| Formula | Space group | Case | Theory | Remark | Result | experiment |
|---|---|---|---|---|---|---|
| tetragonal CuCd₂GaTe₄ (copper cadmium gallium telluride) | I-42m, No. 121 | - | AMSET (on r2SCAN's bands) | - | mobility of electrons in the cell 1315.2 cm²/(V s); mobility of holes in the cell 67.5 cm²/(V s) | - |
| tetragonal tribarium silicate(100) | I4/mcm, No. 140 | - | DFT (r2SCAN) | - | surface energy 0.78 J/m² | - |
| cubic Li₆O₅AsCl | F-43m, No. 216 | - | DFT (r2SCAN) | - | density 2.63 g/cm³; energy above competing phases 21 meV/atom; cohesive energy 4.18 eV/atom | - |
| 2H-TaLiS₂ | - | - | DFT (r2SCAN) | - | net moment 0.00 μB per atom | - |
| Ca4CdS5 | R3m | - | hybrid DFT (HSE06) | - | energy of formation -1.77 eV per atom | - |
| cubic perovskite cesium calcium bromide | Pm-3m, No. 221 | - | r2SCAN+rVV10 | - | energy of formation -2.25 eV per atom | - |
| monoclinic BaAl₄Se₇ (barium aluminum selenide) | Pc, No. 7 | - | hybrid DFT (HSE06) | - | theoretical band gap 3.48 eV | - |
| Ta5GeB2 | I4/mcm | (001) surface | DFT (r2SCAN) | - | surface energy 2.66 J/m² | - |
| BaSe3 | P-421m | - | DFT (r2SCAN) | - | volume 29.0 Å³ per atom | volume 28.15 Å³/atom (diffraction) |
| trigonal AlZnSbTe | P3m1, No. 156 | - | r2SCAN+rVV10 | - | shear modulus 28 GPa; Young's modulus 72 GPa | - |
| Ba2CoNi4Si4 | C2/m | - | DFT (r2SCAN) | - | volume 18.2 Å³ per atom | - |
| orthorhombic NaScTiO₄ (sodium scandium titanium oxide) | Pmc2₁, No. 26 | - | the RPA on the volume (on PBEsol's orbitals) | - | volume by the RPA 11.05 Å³ per atom | - |
| hexagonal TlScS₂ (thallium scandium sulfide) | P6₃/mmc, No. 194 | - | DFT (r2SCAN) | - | volume 23.2 Å³ per atom | - |
| tetragonal magnesium thiogallate(100) | I-4, No. 82 | - | r2SCAN+rVV10 | - | surface energy 0.79 J/m² | - |
| hexagonal Nd₁₀In₃Te₃ (neodymium indium telluride) | P-62m, No. 189 | (10-11) facet | DFT (r2SCAN) | - | work function 2.96 eV | - |
| B20 ruthenium monosilicide | - | - | DFT (r2SCAN) | - | shear modulus 114 GPa; Young's modulus 291 GPa | - |
| monoclinic Ca₂FeRhO₆ (calcium iron rhodium oxide) | P2₁/c, No. 14 | double counting: fixed, bands: pbesol, kelvin: 600 | PBEsol+DMFT at 600 K with a fixed double counting, paramagnetic | - | paramagnet's gap by DMFT 0.0 eV; paramagnet's largest lasting local moment along one axis by DMFT 3.19 μB; largest instantaneous local moment along one axis by DMFT 3.42 μB | - |
| tetragonal ErPSe₄ | I4₁/acd, No. 142 | - | DFT (r2SCAN) | - | shear modulus 22 GPa; Young's modulus 55 GPa | - |
| tetragonal Sr₂TeF₂ | I4/mmm, No. 139 | - | DFT (r2SCAN) | - | energy of formation -3.35 eV per atom | - |
| AgZn2GaS4 | I-42m | - | TASK | - | theoretical band gap 2.98 eV | - |
| CuAuSn | I4/mmm | - | DFT-PBEsol | - | volume 17.7 Å³ per atom | - |
| inverse trirutile WV₂O₆ | - | - | r2SCAN+U | - | volume 10.7 Å³ per atom | volume 10.54 Å³/atom (diffraction) |
| Pb6S5 | C2/m | - | HSE06 with spin-orbit coupling | - | narrowing of HSE06's band gap by spin-orbit coupling 0.00 eV | - |
| iridium(110) | - | - | DFT (r2SCAN) | - | work function 5.16 eV | work function 5.42 eV (fcc, single crystal, (110) face, field emission retarding potential) |
| pyrite-type SiN₂ | - | - | r2SCAN+rVV10 | - | net moment 0.00 μB per atom | - |
| orthorhombic Ni-Pt compound NiPt₂ | Pnma, No. 62 | - | DFT (r2SCAN) | - | largest atomic moment 1.10 μB; magnetisation 0.45 T; size of the spin polarisation at Fermi level 37 %; lead of parallel spins over the best other order 31 meV per magnetic atom | - |
| HgTi3N2 | P63/mmc | - | DFT (r2SCAN) | - | shear modulus 111 GPa; Young's modulus 277 GPa | - |
| tetragonal ErNi₃Si (erbium nickel silicide) | I4mm, No. 107 | - | DFT (r2SCAN) | - | energy of formation -0.61 eV per atom | - |
| monoclinic TiTa₅C₃ (titanium tantalum carbide) | C2/m, No. 12 | - | r2SCAN+DMFT at 600 K with a fixed double counting, paramagnetic | - | paramagnet's gap by DMFT 0.0 eV; mass enhancement by DMFT 1.03; instantaneous local moment by DMFT 1.536 μB | - |
| Mn23C6 | Fm-3m | - | r2SCAN+DMFT at 600 K with a fixed double counting, paramagnetic | - | paramagnet's gap by DMFT 0.0 eV; largest instantaneous local moment along one axis by DMFT 2.80 μB; paramagnet's largest lasting local moment along one axis by DMFT 2.17 μB | - |
| triclinic RaSi₇P₁₀ | P1, No. 1 | - | AFQMC on cohesion (against r2SCAN) | - | correction by AFQMC to the cohesive energy 0.13 eV per atom | - |
| orthorhombic NdNiO₃ (neodymium nickel oxide) | Pnma, No. 62 | - | DFT (r2SCAN) | 4f moments left out | net moment 0.20 μB per atom | - |